DFT results

When fcc aluminum is calculated with PET-OMat-S (machine-learned potential), the compression modulus is 76 GPa. In the lab, Al (Fm-3m) shows a bulk modulus of 72 GPa (298 K). We ran PW91 on a (11-20) slab of barium disilicide (BaSi2) (space group P6/mmm, #191) (t_film = 10.3 Å) (remark: doubtful: it includes the strain energy of another functional's geometry) and found that its surface energy per unit area is 0.26 J/m2. We ran GGA-PBE on the (11-20) surface of SrCaBr4 (space group R-3m) (10.4 Å film) and found that its ionization potential (IP) is 5.97 eV. When the cubic cerium dioxide(111) surface (t_film = 9.3 Å) is calculated with GGA-PBE, the surface energy per unit area is 0.69 J/m2. As measured, CeO2 (Fm-3m) has a mean surface energy of 1.16 J/m² (surface enthalpy, anhydrous surface, averaged over facets, calorimetry on nanoparticles). When the Ca1 Cu2 Sn2 Zr1(11-20) surface (space group R3m, #160) (t_film = 6.7 Å) is calculated with GGA-PBE, the calculated bandgap is 0.00 eV. When Ni substituting for Au in A15 V3Au (space group Pm-3n) (1 in 8) is calculated with GGA-PBEsol, the lattice parameter a is 4.783 angstrom, the mean dopant–neighbour distance over the 12 closest atoms is 2.591 angstrom and the relative change in volume per atom is -1.386 %. We ran PET-OMat-S (machine-learned potential) on the (110) surface of rock-salt SrSe (space group Fm-3m) (6.6 Å film) and found that its surface energy per unit area is 0.74 J/m2. When alpha-cadmium indium selenide is calculated with WC, the calculated bandgap is 0.85 eV. In experiments on CdIn2Se4 (P-42m), the band gap is 1.61 eV (pseudocubic, 300 K, indirect, optical). When InSe (space group R3m) is calculated with r2SCAN+rVV10 (remark: doubtful: it includes the strain energy of another functional's geometry), the ΔEf is -0.65 eV/atom. As measured, it has a formation enthalpy of -118 kJ/mol (at 298 K). We ran PET-OMat-S (machine-learned potential) on the M-yttrium niobate(010) surface (t_film = 16.4 Å) and found that its surface energy per unit area is 1.01 J/m2. We ran r²SCAN on a sheet of ZrS2 (under -0.75% of biaxial strain in its plane) and found that its ionization potential (IP) is 6.64 eV. When the Mg3 O5 Zn2(100) surface (space group C2/m, #12) (t_film = 17.5 Å) is calculated with GGA-PBE, the avg. NN distance rNN is 2.057 angstrom, the geometric slab thickness excluding atomic radii is 16.57 angstrom and the min. internuclear distance is 1.877 angstrom. When a two-dimensional structure of Bi1 I2 S2 Sb1 (space group Pmc21, #26) (1 layer thick) is calculated with HSE06@PBE, the calculated minimum direct band gap is 2.568 eV. We ran HSE on palladium diarsenide (PdAs2) (space group C2/c, #15) and found that its calculated bandgap is 1.00 eV. When a two-dimensional structure of Cu1 O2 Sn1 (space group P4mm, #99) (1 layer thick) is calculated with PBE+D3 (remark: doubtful: the k-mesh, or the interpolation on it, may be too coarse), the work function is 5.15 eV. We ran PBE+D3(BJ) on a sheet of Al2SeS (space group P63mc) (1 layer) and found that its ionization potential (IP) is 6.05 eV. We ran HSE06+D3(BJ) on a (110) slab of magnesium oxide (MgO) (space group F-43m, #216) (t_film = 11.4 Å) and found that its calculated minimum direct band gap is 4.641 eV. As measured, bulk MgO (Fm-3m) has a band gap of 7.67 eV (ground-state structure, not zinc-blende; at Γ). We ran vdW-DF2 on a two-dimensional structure of C3 Ge1 Si1 Sn3 (space group P3m1, #156) (thickness of 2 layers) (remark: doubtful: it includes the strain energy of another functional's geometry) and found that its cleaving energy is 0.26 J/m2. We ran r²SCAN on the wurtzite cadmium selenide(10-10) surface (space group P63mc, #186) (t_film = 15.2 Å) and found that its ionization potential (IP) is 5.99 eV. Measurements on CdSe (wurtzite, P63mc) find an ionisation energy of 6.62 eV (photothreshold). We ran GGA-PBEsol on the C1 Ge5(100) surface (space group I-4m2, #119) (3.7 Å layer with hydrogen surface passivation) and found that its z_max − z_min of the non-H nuclei in the slab is 2.826 angstrom and its shortest distance between non-H atoms is 1.978 angstrom. We ran PET-MAD-S 1.6 (machine-learned potential) on the Ge1 N4 Si2(010) surface (space group P21/m, #11) (t_film = 5.9 Å) and found that its surface energy per unit area is 2.64 J/m2. We ran GGA-PBE on the N4 Nb3 V1(11-20) surface (space group P-6m2, #187) (t_film = 5.8 Å) and found that its work function is 3.99 eV. When a sheet of 2H-WSSe (space group P63mc) (4 layers) is calculated with rev-vdW-DF2 (remark: doubtful), the work function is 3.43 eV. When neutral Si on the Mg site (Si(Mg)) in beta-magnesium silicide (Mg-rich case, periodic cell with 24 atoms) is calculated with PET-OMat-S (machine-learned potential), the formation enthalpy is 1.99 eV.